Simulation summary

r2SCAN meta-GGA run on KCuMnSe2 in Cccm finished: net magnetization = 0.0 Bohr magnetons per atom
HSE06 hybrid DFT run on monoclinic Dy2O3 in C2/m, No. 12 (remark: 4f levels left out) finished: calculated bandgap energy = 5.6 eV; vs expt.: Dy2O3 (Ia-3): band gap = 4.9 eV (optical edge)
r2SCAN+rVV10 run on tetragonal HfSiS in P4/nmm, No. 129 finished: calculated bandgap energy = 0.0 eV; vs expt.: band gap = 0 eV (PbFCl-type tetragonal, metallic, no gap)
r2SCAN+U run on tetragonal NiMgKF6 in P4_2/mmc, No. 131 finished: theoretical density = 3.30 g/cm³, ΔE vs. competing phases = 87 meV per atom
r2SCAN meta-GGA run on hexagonal Al3ZnTa2 in P6_3/mmc, No. 194 finished: E_form = -0.3 eV/atom
r2SCAN meta-GGA run on orthorhombic MnGeN2 in Pna2_1, No. 33 finished: theoretical density = 5.46 g/cm³, cohesive energy Ec = 4.57 eV/atom; vs expt.: density = 5.15 g/cm³ (MgGeN2 type, orthorhombic, hydrostatic displacement in CCl4)
r2SCAN meta-GGA run on tetragonal SnPd2Ti2 in P4/mbm, No. 127 finished: E_form = -0.5 eV/atom
r2SCAN meta-GGA run on monoclinic Mg4N2S in P2/m, No. 10 finished: calculated bandgap energy = 0.0 eV
DFT (PBEsol) run on SmNi4Cd in F-43m finished: E_form = -0.3 eV/atom
r2SCAN meta-GGA run on monoclinic CoI2O6 in P2_1, No. 4 finished: theoretical density = 5.12 g/cm³, ΔE vs. competing phases = 17 meV per atom, cohesive energy Ec = 3.22 eV/atom; vs expt.: CoI2O6 (phase not stated): density = 5.008 g/cm³ (291 K)
r2SCAN+rVV10 run on monoclinic Ca3B2O4F4 in C2, No. 5 finished: V/N = 12 Å3/atom
HSE06 hybrid DFT run on monoclinic Al2GeO5 in C2/c, No. 15 finished: calculated bandgap energy = 6.2 eV